DFT results

With GGA-PBEsol, we obtain for hexagonal Ta$_{5}$MoN$_{6}$ (P$\bar{6}$) an E$_{form}$ of -1.15 eV/atom.

Calculations on monoclinic Co$_{7}$Pt$_{3}$ (C2/m) with GGA-PBEsol yield a shortest interatomic contact of 2.500 Å.

Calculations on orthorhombic BaSnS$_{3}$ (001) (Pnma) (d$_{slab}$ = 7.3 Å) with MS0 yield a conduction band minimum below the vacuum level of 3.25 eV.

Calculations on bixbyite indium(III) oxide with vdW-DF-cx (remark: doubtful: it includes the strain energy of another functional's geometry) yield an E$_{form}$ of -1.72 eV/atom. In the lab, it shows a formation enthalpy of -925.8 kJ/mol (298 K, Kubaschewski thermochemical tables).

With MACE-MPA-0 (machine-learned potential), we obtain for a CaTaNO2(100) slab (I4/mcm, no. 140) (10.9 Å thick film) a surface formation energy of 0.98 J m-2.

With GGA-PBEsol, we obtain for tetragonal Ta$_{4}$AlGe (I422) (remark: without LO-TO splitting) a highest phonon wavenumber at q = 0 (without LO–TO splitting) of 427 cm^-1.

Calculations on hexagonal ordered HfSb$_{0.25}$As$_{0.5}$P$_{0.25}$ (11$\bar{2}$0) (P$\bar{6}$m2) (d$_{slab}$ = 9.4 Å) with vdW-DF3-opt1 (remark: doubtful: it includes the strain energy of another functional's geometry) yield a surface formation energy of 1.67 J m-2.

With PBEsol+D3(BJ), we obtain for hexagonal InAu$_{2}$Sb (P$\bar{6}$m2) a density of states within about 0.4 eV of the Fermi energy of 0.370 states/eV per atom.

With optPBE-vdW, we obtain for hexagonal Y$_{2}$FeCo$_{3}$ (10$\bar{1}$0) (P6$_{3}$/mmc) (d$_{slab}$ = 4.4 Å) (remark: doubtful: it includes the strain energy of another functional's geometry) a surface formation energy of 1.37 J m-2.

With HSE06 hybrid DFT, we obtain for tetragonal W$_{6}$Mo (100) (I4/mmm) (d$_{slab}$ = 7.9 Å) (remark: doubtful: it includes the strain energy of another functional's geometry) a surface formation energy of 4.56 J m-2.

Calculations on Sc incorporated on the Hf sublattice in orthorhombic HfWSi (Pnma) (on 1 of 8 sublattice sites) with r2SCAN meta-GGA yield a cell parameter a of 6.916 Å, a b-axis lattice constant of 3.497 Å, a unit-cell parameter c of 8.162 Å, an average distance from the dopant site to its 9 nearest neighbors of 2.883 Å and a per-atom volume change ΔV/V$_{0}$ of 0.199 %.

Calculations on a neutral vacancy on the O sublattice (3-fold site) in monoclinic NiVO$_{4}$ (C2/c) (simulation box of 36 atoms) with HSE06 hybrid DFT yield a calculated largest E$_{g}$ near the Fermi energy of 0.950 eV, a calculated energy of the lowest unoccupied state relative to the highest occupied state of 0.950 eV, a net spin magnetic moment per cell of 8 μB and a maximum local spin moment of 1.580 μB.

With OFR2, we obtain for a neutral Hf-on-Bi antisite in Hf6GaBi2 (P-62m) (27-atom cell) a density of states within about 0.4 eV of the Fermi energy of 0.604 states/eV per atom.

Calculations on the (0001) surface of FeCu2Al4 (R-3m) (6.6 Å film) with GGA-PBEsol yield a surface formation energy of 1.60 J m-2.

With r2SCAN+D3(BJ), we obtain for a sheet of Ga4Se3S (Pmc21) (1 layer) (remark: doubtful) a conduction band minimum below the vacuum level of 3.64 eV.

With HSE06 hybrid DFT, we obtain for a neutral Au vacancy (site 4 of 7) in MnAu14Ge (Amm2) (32-atom cell) (remark: doubtful) a net spin magnetic moment per cell of 8.77 μB.

Calculations on Fe substituting for Mn in Ca2MnSbO6 (P21/m) (1 in 4) with r2SCAN+rVV10 (remark: not the ground state) yield a net spin magnetic moment per cell of 17 μB and a maximum local spin moment of 4.011 μB.

Calculations on orthorhombic MgInBr$_{3}$ (010) (Pnma) (d$_{slab}$ = 7.8 Å) with HSE06 hybrid DFT yield a mean distance to the closest neighbouring atom of 2.618 Å, a geometric slab thickness excluding atomic radii of 7.941 Å and a shortest interatomic contact of 2.440 Å.

With r2SCAN+D3(BJ), we obtain for the (10-10) surface of Mg2PdGa3 (P63/mmc) (4.5 Å film) a calculated band-gap energy of 0.00 eV.

Calculations on tetragonal CoAu$_{2}$Zn$_{5}$ (100) (I4/mmm) (d$_{slab}$ = 3.9 Å) with r2SCAN meta-GGA yield a density of states within about 0.2 eV of the Fermi energy of 0.378 states/eV per atom.

Calculations on monoclinic Hf$_{10}$Pd$_{5}$Pt (Cm) (distant pair) with r2SCAN meta-GGA yield a d$_{min}$(Pt–Pt) of 5.917 Å.

With DFT-LDA, we obtain for the (001) surface of NbPtAu (Cmcm) (6.9 Å film) a work function φ of 5.27 eV.

Calculations on Sb incorporated on the Se sublattice (site 1 of 4) in trigonal ordered Mg$_{0.25}$Cd$_{0.75}$Se (P3m1) (on 1 of 16 sublattice sites) with r2SCAN meta-GGA yield a cell parameter a of 4.309 Å, a unit-cell parameter c of 14.21 Å, an average distance from the dopant site to its 4 nearest neighbors of 2.765 Å and a per-atom volume change ΔV/V$_{0}$ of 1.174 %.

With rev-vdW-DF2, we obtain for a neutral Sn vacancy in a sheet of SnTeS4 (36-atom cell, from the pure elements) (remark: doubtful: it includes the strain energy of another functional's geometry) a defect formation energy of 4.97 eV.